At the HSE06, on the structure from r2SCAN+rVV10 level, SiI2 [P-3m1] shows a high-frequency dielectric constant (HSE06) of 7.83.

According to HSE06, on the structure from HSEsol, monoclinic SnTiCd₂O₆ [P2₁/c] has a high-frequency dielectric constant (HSE06) of 4.80.

At the HSE06, on the structure from r2SCAN level, monoclinic CaO₂ [C2/c] shows a high-frequency dielectric constant (HSE06) of 3.03.

According to HSE06, on the structure from r2SCAN, ilmenite-type TaLiO₃ has a high-frequency dielectric constant (HSE06) of 3.70. Experimentally, TaLiO3 (R3c) has an electronic permittivity of 4.527 (single crystal, along c, 300 K, polarized infrared reflectivity).

According to HSE06, on the structure from r2SCANh, triclinic ZnHgSi₂As₃P [P1] has a high-frequency dielectric constant (HSE06) of 11.20.

At the HSE06, on the structure from r2SCAN+rVV10 level, Sn8Si4TeSe5S10 [P1] shows a high-frequency dielectric constant (HSE06) of 7.96.

According to HSE06, on the structure from r2SCAN, moissanite-6H (SiC) has a high-frequency dielectric constant (HSE06) of 6.45. In experiments on it, the electronic permittivity is 6.52 (6H).

At the HSE06, on the structure from r2SCAN+rVV10 level, Pb4HfS6 [R-3c] shows a high-frequency dielectric constant (HSE06) of 10.32.

At the HSE06, on the structure from r2SCAN level, LiSiC2 [I-4m2] shows a high-frequency dielectric constant (HSE06) of 3.86.

At the HSE06, on the structure from r2SCAN+rVV10 level, monoclinic SnGeS₂ [P2₁] shows a high-frequency dielectric constant (HSE06) of 8.96.

According to HSE06, on the structure from r2SCAN+rVV10, 2H-MoSe₂ [P6₃/mmc] has a high-frequency dielectric constant (HSE06) of 12.56. In the lab, it shows an electronic permittivity of 17.1 (2H, in the basal plane, infrared reflectivity).

At the HSE06, on the structure from r2SCAN+rVV10 level, Nb2MoO8 [Cm] shows a high-frequency dielectric constant (HSE06) of 5.51.

At the HSE06, on the structure from r2SCAN level, orthorhombic MgCa₃GeN₄ [Pnna] shows a high-frequency dielectric constant (HSE06) of 4.93.

At the HSE06, on the structure from r2SCAN level, GdAuO3 [Pbcm] shows a high-frequency dielectric constant (HSE06) of 4.94.

At the HSE06, on the structure from r2SCAN level, delafossite-type NbCuN₂ shows a high-frequency dielectric constant (HSE06) of 11.92.

At the HSE06, on the structure from r2SCANh level, monoclinic KHI₂ [P2₁/m] shows a high-frequency dielectric constant (HSE06) of 2.97.

According to HSE06, on the structure from r2SCAN+rVV10, tetragonal SeO₂ [P4₁2₁2] has a high-frequency dielectric constant (HSE06) of 4.44.

At the HSE06, on the structure from r2SCANh level, orthorhombic perovskite InBiO₃ [Pna2₁] shows a high-frequency dielectric constant (HSE06) of 5.09.

According to HSE06, on the structure from rev-vdW-DF2, orthorhombic GeS [Cmcm] has a high-frequency dielectric constant (HSE06) of 17.00. When GeS (Pnma) is measured, the electronic permittivity is 14.8 (along c).

At the HSE06, on the structure from r2SCANh level, triclinic Hf₄Rb₄Ge₃O₁₆ [P1] shows a high-frequency dielectric constant (HSE06) of 2.44.

According to HSE06, on the structure from r2SCAN, GdMn2O5 [Pbam] has a high-frequency dielectric constant (HSE06) of 5.28.